Computed values

- zirconium carbide (ZrC) in #186: PET-OMat-S (machine-learned potential) volume 15.4 Å³ per atom; vs observed: ZrC (Fm-3m): volume 12.98 Å³/atom (298 K, diffraction)
- NaLi2CuZrSe4 in P-42m: rVV10 (remark: doubtful) direction-averaged hole mass m_h (harmonic mean) 1.694 m₀
- tantalum pentoxide (Ta₂O₅) in #59, +2.25% biaxial strain in (001), no Poisson relaxation: DFT-PBEsol mean NN distance 1.964 angstrom, min. Ta–1NN distance 1.934 angstrom, longest Ta–X distance (X = first-shell neighbor) 2.244 angstrom
- In₃AlO₆ in #8: MACE-MPA-0+D3(BJ) (machine-learned potential) lowest zone-center optical phonon frequency (negative if imaginary) 55.52 cm^-1
- Cs₂MnSnTe₄ in #70: BLYP volume 46.5 Å³ per atom; vs observed: volume 41.67 Å³/atom (diffraction)
- Fe₂CoNi₃B₆ in #38, biaxially strained by -2.25% in the (010) plane: SevenNet-l3i5 (machine-learned potential) volume 8.0 Å³ per atom
- ideal β-cristobalite germanium dioxide in #227, biaxially strained by +2% in the (110) plane: HSE06@PBE calculated smallest direct gap 3.946 eV; vs observed: unstrained GeO2 (rutile, P42/mnm): band gap 4.6 eV (single crystal, spectroscopic ellipsometry)
- MnFe2Al in I4/mmm: PET-OMat-S (machine-learned potential) volume 11.5 Å³ per atom
- Sc₂RuBiO₆ in #146, biaxially strained by +1.5% in the (0001) plane: DFT-PBE volume 12.9 Å³ per atom
- Mg₃Zn₂CdS₃Se₃ in #157: RPBE calculated smallest direct gap 1.977 eV
- ZnGa6SiN8 in P-42m, +3.6% shear strain between [110] and [001]: GLLB-SC conduction-band effective mass 0.21 m₀
- HfZrNb₂Si₄ in #25: DFT-PBEsol E_f -0.51 eV per atom
- SnPbBr₄ in #10, +3.6% [010]/[001] shear strain: rVV10 calculated smallest direct gap 1.917 eV
- Mg2SSe in P-4m2, -2% biaxial strain in the (001) plane: DFT-PBE mean in-plane stress (negative in compression) -1.069 GPa
- zinc-blende ZnS in F-43m: DFT-PBE volume 20.5 Å³ per atom; vs observed: volume 19.78 Å³/atom (diffraction)
- GaAl₇As₄Sb₄ in #8: optB88-vdW conduction-band effective mass 0.12 m₀
- Ta₂CO in #187, pressurized to 15 GPa: DFT-PBEsol a-axis length 2.911 angstrom, c-axis lattice parameter 5.777 angstrom, ρ 15.27 g/cc, mean NN distance 2.201 angstrom, mean distance d_avg of the 6 nearest atoms from the Ta site 2.216 angstrom
- InGaSb₂ in #46: DFT-PBEsol ρ 5.627 g/cc, mean NN distance 2.697 angstrom, a-axis length 8.941 angstrom, unit cell dimension b 8.951 angstrom, c-axis lattice parameter 12.63 angstrom
- delta-molybdenum mononitride in #186, biaxially strained by +0.75% in the (0001) plane: DFT-PBE volume 10.2 Å³ per atom; vs observed: unstrained MoN (P63mc): volume 10.01 Å³/atom (diffraction)
- rock-salt lead telluride, uniaxially strained by -2% along [001]: PET-OMAD-S (machine-learned potential) ΔE vs. the undeformed cell 5.405 meV/atom, longitudinal stress in uniaxial tension (+) or compression (−) -2.725 GPa
- NaMnBi in #129, biaxially strained by +1.5% in the (110) plane: PET-OMat-S (machine-learned potential) volume 27.6 Å³ per atom
- Cu4AlGa3O8 in P-3m1, +2.4% biaxial strain in the (0001) plane, other dimensions held: DFT-PBE ΔE vs. the undeformed cell 11.09 meV/atom, mean in-plane stress (negative in compression) 6.666 GPa
- TiGe in F-43m: DFT-PBEsol volume 23.9 Å³ per atom
- 2H-aluminum phosphide: GW (G0W0@PBE) calculated smallest direct gap 3.366 eV; vs observed: AlP (cubic, F-43m): smallest direct gap 3.6 eV (4.2 K, at Γ point)
- MgZn₂Te₃ in #156, +1.6% biaxial strain in (112̄0), no Poisson relaxation: PET-OMat-S (machine-learned potential) ΔE vs. the undeformed cell 4.493 meV/atom, mean in-plane stress (negative in compression) 1.379 GPa
- CdCl2-type nickel chloride, biaxially strained by -2% in the (0001) plane: PET-OMat-S+D3(BJ) (machine-learned potential) ΔE vs. the undeformed cell 5.691 meV/atom, mean in-plane stress (negative in compression) -2.423 GPa
- Li₂SnN₂ in #164, +1.12% [0001]/[11̄00] shear strain: DFT-PBEsol (remark: without LO-TO splitting) highest optical phonon frequency at Γ 573 cm^-1
- Li₄CaSe₂I₂ in #123: LAK calculated band gap 2.91 eV
- In₆MnSi₂O₉ in #225: PBE+U E_f -1.94 eV per atom
- L10 PdNi: DFT-PBEsol net spin moment 0.52 μB/atom
- MoReS₄ in #164: DFT (LDA) electronic density of states near the Fermi level (within about 0.4 eV) 0.458 states/eV per atom
- Cu3Al in P-3m1, at 2 GPa: PET-OMat-S (machine-learned potential) volume 12.5 Å³ per atom